First-principles data

Compound	Space group	Case	Method	Remark	Result	measured
rorisite (CaFCl)	P4/nmm	external pressure of 2 GPa	DFT (LDA)	-	theoretical smallest direct gap 5.613 eV	-
Pd	Fm-3m	-	DFT-PBEsol	-	density 12.14 g/cm³; mean distance to the nearest neighbour 2.741 Å; lattice constant a 3.876 Å; mean distance from the Pd site to its 12 nearest neighbours 2.741 Å	density 12 g/cm³ (near STP), a = 3.89 Å (synthetic)
CuAu-ordered Ga0.5Al0.5N	P-4m2	(001)-plane biaxial strain: +0.8%	PBE+D3(BJ)	-	hole mass (harmonic mean over directions) 0.519 m_e	-
2H-AlCuO2	-	-	PBE0	-	theoretical band gap 4.28 eV	-
Zn2CdSSe2	I-4m2	in the unit cell of MgZn2SSe2	HSE06@PBE	-	theoretical smallest direct gap 2.190 eV	-
AlCu2Sc	Fm-3m	-	DFT-PBEsol	-	density 5.730 g/cm³; mean distance to the nearest neighbour 2.656 Å; lattice constant a 6.133 Å; mean distance from the Sc site to its 8 nearest neighbours 2.656 Å	a = 6.199 Å
B3SbAs2	Imm2	-	DFT-PBEsol	-	bulk modulus 127 GPa	-
TaHfC2	P4/mmm	-	MACE-MPA-0 (machine-learned potential)	-	lowest optical phonon at the zone centre (negative if imaginary) 140.0 cm⁻¹	-
Ti2HfCN2	P3m1	-	PET-MAD-S 1.6 (machine-learned potential)	without LO-TO splitting	top optical phonon 630 cm⁻¹	-
Pt5GaP	P4/mmm	-	optB88-vdW	-	volume 15.7 Å³ per atom	-
WTa2N3	P-62m	-	DFT-PBEsol	-	theoretical band gap 0.00 eV	-
ordered Sc0.5Al0.5N	P-4m2	-	DFT-PBE	-	volume 12.6 Å³ per atom	-
NaNO2	Imm2	+2.25% shear strain between [010] and [100]	HSE06@PBE	-	theoretical band gap 4.31 eV	unstrained NaNO2 (Imm2): optical gap 3.22 eV (77 K, optical absorption onset)
Mg2SiO4	Fd-3m	+2.4% uniaxial strain along [001]	revPBE+D3(BJ)	-	theoretical smallest direct gap 5.010 eV	unstrained Mg2SiO4 (forsterite, Pnma): band gap 7.8 eV
Sr2N	R-3m	-	PBEsol+D3(BJ)	doubtful: it includes the strain energy of another functional's geometry	energy of formation -0.72 eV per atom	-
TiSiRu2	P4/mmm	-	DFT-PBEsol	-	density of states within about 0.4 eV of the Fermi level 0.106 states/eV per atom; shear modulus (Hill average) 138.2 GPa; Young's modulus (Hill average) 352.9 GPa; highest zone-centre vibration of the computed cell 342.3 cm⁻¹; energy of mixing from TiRu and SiRu in the Pm-3m structure -121.6 meV/atom; Poisson's ratio (Hill average) 0.277	-
AlB2-type NbB2	P6/mmm	-0.5% [0001] uniaxial strain	DFT-PBEsol	-	lattice constant a 3.099 Å; lattice constant c 3.275 Å; density 6.984 g/cm³; mean distance to the nearest neighbour 2.001 Å; shortest distance from Nb to its first shell of neighbours 2.425 Å; longest distance from Nb to its first shell of neighbours 2.425 Å	unstrained NbB2 (AlB2 type, P6/mmm): a = 3.086, c = 3.306 Å (X-ray diffraction); unstrained NbB2 (P6/mmm): density 6.9 g/cm³
PtCs2I6	Fm-3m	-	DFT-r2SCAN	-	density 5.244 g/cm³; mean distance to the nearest neighbour 3.010 Å; lattice constant a 11.57 Å; mean distance from the Pt site to its 6 nearest neighbours 2.701 Å	a = 11.158 Å (diffraction)
kotulskite (PdTe)	P63/mmc	(0001)-plane biaxial strain: -0.75%	WC	-	density of states within about 0.2 eV of the Fermi level 0.497 states/eV per atom; mean Fermi velocity 5.872 10⁵ m/s	-
Ba2NCl	R-3m	-	DFT (LDA)	-	volume 25.8 Å³ per atom	-
zinc-blende AlP	F-43m	+3% biaxial strain in the (001) plane	HSE06@PBE	-	theoretical band gap 1.96 eV	unstrained AlP (F-43m): band gap 2.45 eV (300 K, indirect)
AlB2-type TaB2	-	external pressure of 2 GPa	DFT-PBEsol	-	volume 9.0 Å³ per atom	TaB2 (P6/mmm) at ambient pressure: volume 8.93 Å³/atom (diffraction)
ordered Ge0.5Si0.5C	P-4m2	(100)-plane biaxial strain: +1%	DFT-PBE	-	energy relative to the unstrained cell 3.333 meV/atom; mean in-plane stress, positive in tension 4.694 GPa	-
Mg2CaSb2	P-3m1	(0001)-plane biaxial strain: +0.5%	DFT-PBEsol	-	lattice constant a 4.667 Å; lattice constant c 7.435 Å; density 3.934 g/cm³; mean distance to the nearest neighbour 2.930 Å; shortest distance from Mg to its first shell of neighbours 2.853 Å; longest distance from Mg to its first shell of neighbours 2.910 Å	unstrained Mg2CaSb2 (Al2CaSi2 type, P-3m1): density 3.95 g/cm³ (direct density measurement); unstrained Mg2CaSb2 (P-3m1): a = 4.649, c = 7.561 Å (polycrystal, powder X-ray diffraction)